Within GGA-PBE, orthorhombic K2TiS3 (Cmc21) is found to have a magnetic moment per atom of 0.00 μ_B/atom.

Within HSE, cubic TlBF4 (thallous tetrafluoroborate) (F-43m) is found to have a magnetic moment per atom of 0.00 μ_B/atom.

Within r²SCAN+U, tetragonal Eu2Zn2Sb2O (P-4m2) is found to have a ΔE(2+ → 3+) of 0.90 eV per ion and a (V_divalent − V_trivalent)/V_divalent of 6.4 %.

tetragonal TaNbSi (P4/mbm) was studied in GGA-PBE, where its ρ equals 10.23 g cm⁻³, its E_hull (compound itself excluded from the hull) equals 20 meV per atom, its E_coh per atom equals 7.14 eV atom⁻¹ and its DOS(E_F) equals 0.58 per eV per atom.

Hf5Si3 (P63/mcm) (compare: mixture) was studied in PBEsol against the same mixture, where its PBEsol energy relative to the mixture of competing phases equals 34 meV per atom.

Experimentally, CdSe (α, P63mc) has a formation enthalpy of -0.7416 eV/atom (298.15 K, selected value from second and third law evaluations, vapour pressure and EMF). Within HSEsol, tetragonal CdSe (cadmium(II) selenide) (P4/nmm) is found to have an enthalpy of formation of -0.56 eV atom⁻¹.

RbEuAs2O7 (R3m) was studied in r²SCAN, where its ρ equals 3.85 g cm⁻³, its E_hull (compound itself excluded from the hull) equals 58 meV per atom and its E_coh per atom equals 4.55 eV atom⁻¹.

cubic GdAu6Cd (Fm-3m) was studied in r²SCAN, where its enthalpy of formation equals -0.31 eV atom⁻¹.

Within an optimally tuned hybrid with spin-orbit coupling, tetragonal Li2SrTiO4 (I-42m) is found to have a theoretical E_gap of 7.56 eV.

orthorhombic K2CoMn2S4 (C222) was studied in r²SCAN+rVV10, where its enthalpy of formation equals -1.13 eV atom⁻¹.

Within HSE, orthorhombic La4BiO4I (Pmmn) is found to have a theoretical E_gap of 0.54 eV.

When LiNiO2 (R-3m) is measured, the highest zone-centre phonon is 545 cm⁻¹ (powder, Raman scattering). Within PBEsol+U, monoclinic LiNiO2 (lithium nickel dioxide) (P21/c) (remark: without LO-TO splitting) is found to have a highest-frequency Γ mode without LO–TO splitting of 585 cm^-1.